Computed values

* Ba₃GeS₄ [Pm3̄m]: MACE-MPA-0 (machine-learned potential) cell volume per atom 31 Å3/atom
* GePb₃C₄ [R3m]: PET-MAD-S 1.6 (machine-learned potential) cell volume per atom 17 Å3/atom
* Hf₂CO [R3̄m]: SevenNet-l3i5 (machine-learned potential) cell volume per atom 13 Å3/atom
* HfWO₄ [P4/mmm], uniaxially strained by +0.75% along [001]: MACE-MPA-0 (machine-learned potential) cell volume per atom 11 Å3/atom
* Sc₂InN₃ [P3̄m1]: GGA-PBEsol cell volume per atom 12 Å3/atom
* MgCu₃Ni₄O₈ [R3̄m]: PBE+U cell volume per atom 10 Å3/atom
* PbTe [P6₃/mmc], -1.5% (0001) biaxial strain: GGA-PBE cell volume per atom 35 Å3/atom [measured: unstrained PbTe (Fm-3m): volume = 33.36 Å³/atom (120 K, diffraction)]
* NiFe [R-3m]: MEAM (force field) cell volume per atom 11 Å3/atom [measured: NiFe (P4/mmm): volume = 11.49 Å³/atom (diffraction)]
* HfZrCN [R3m]: PET-OMat-S (machine-learned potential) cell volume per atom 12 Å3/atom
* Ba₂H₃NO₆ [P6̄2m], +3.6% (0001) biaxial strain: SevenNet-0 (machine-learned potential) cell volume per atom 15 Å3/atom [measured: unstrained Ba2H3NO6 (P-62m): volume = 13.09 Å³/atom (150 K, diffraction)]
* In₂PN [P4̄m2]: GGA-PBE cell volume per atom 21 Å3/atom
* AlCu [P-1]: r²SCAN cell volume per atom 14 Å3/atom [measured: AlCu (C2/m): volume = 14.03 Å³/atom (diffraction)]
* SnGeSeS3 [P1], -1% uniaxial strain along [001]: GGA-PBEsol cell volume per atom 26 Å3/atom
* VWN₂ [P6̄m2]: GGA-PBEsol cell volume per atom 9 Å3/atom
* FeNi2 [Fd-3m]: GGA-PBE cell volume per atom 12 Å3/atom
* GeC3 [P-4m2]: PET-OMAD-S (machine-learned potential) cell volume per atom 9 Å3/atom